r2SCAN+rVV10 gives Cu<sub>2</sub>HgSiTe<sub>3</sub>S in Cm, no. 8 a calculated E<sub>gap</sub> of 0.21 eV.

RPBE predicts that the (001) surface of Hf2MoTl in P4/mmm has an E<sub>ad</sub> of N using RPBE of -2.33 eV.

RPBE predicts that a (0001) slab of LiBa<sub>2</sub>Zn in R3m, no. 160 has an E<sub>ad</sub> of H using RPBE of -0.459 eV.

PBEsol (on a learned potential's structures, which DFT didn't relax again where its forces were small, with any size correction from that potential's own relaxations) predicts that SrW<sub>4</sub>O<sub>12</sub> in Im-3m, no. 229 (ion: O, by: vacancy, directions: 3) has a 3D O vacancy migration barrier of 0.73 eV.

r2SCAN+rVV10 gives AgZnB4C16N16 in C2/m (remark: the magnetic order is undecided) a net magnetic moment μ of 0.03 μ_B/atom.

r2SCAN predicts that CsCl-type YRh has a heat of formation of -0.88 eV/atom. When YRh (Pm-3m) is measured, the formation enthalpy is -152.2 kJ/mol (powder, direct synthesis calorimetry at 1473 K).

r2SCAN+rVV10 predicts that a (001) slab of Sr<sub>7</sub>PbBi<sub>2</sub>O<sub>2</sub> in I4/mmm, no. 139 has a surface energy of 0.49 J/m^2.

r2SCAN gives Mn<sub>5</sub>Fe in Cmmm, no. 65 (elements: metals) an energy cost of the most favourable interchange of two atoms of different species of -0.03 eV.

r2SCAN+rVV10 gives SiS<sub>4</sub>O<sub>14</sub> in P2<sub>1</sub>/c, no. 14 a stabilisation energy of the self-trapped hole relative to the delocalised hole of 1.06 eV and a hole polaron level depth (ε<sub>pol</sub> − E<sub>VBM</sub>) of 2.62 eV.

r2SCAN predicts that the (211) surface of Al32Sb16P15N in I-4 has a surface energy of 0.87 J/m^2.

r2SCAN gives a (114) slab of Ni<sub>5</sub>InAl<sub>2</sub> in I4/mmm, no. 139 (non-spin-polarized) a surface energy of 1.65 J/m^2.

r2SCAN gives a (10-1) slab of LiBa<sub>16</sub>Cu<sub>31</sub>O<sub>32</sub> in C2/m, no. 12 an ionization potential of 3.30 eV.

r2SCAN+rVV10 predicts that GeSe2 in Fdd2 has a heat of formation of -0.29 eV/atom. Measurements on GeSe2 (phase not stated) find a formation enthalpy of -93.2 kJ/mol (single crystal, 298.15 K, mean of two discrepant calorimetric methods, uncertainty 12 kJ/mol, fluorine combustion).

HSE06 predicts that potassium uranate in I4/mmm, no. 139 has a net magnetic moment μ of 0.00 μ_B/atom.

GW (G0W0 from r2SCAN) gives magnesium orthotellurate in R-3, no. 148 (start: r²SCAN) a calculated E<sub>gap</sub> of 6.49 eV.

r2SCAN gives Sc<sub>3</sub>FeGe<sub>3</sub> in C2/m, no. 12 a ρ<sub>calc</sub> of 5.40 g cm⁻³, a formation energy ΔE<sub>cp</sub> relative to the most competing phases of 27 meV atom⁻¹, an energy of cohesion of 4.79 eV/atom and a D(E<sub>F</sub>) of 0.44 per eV per atom.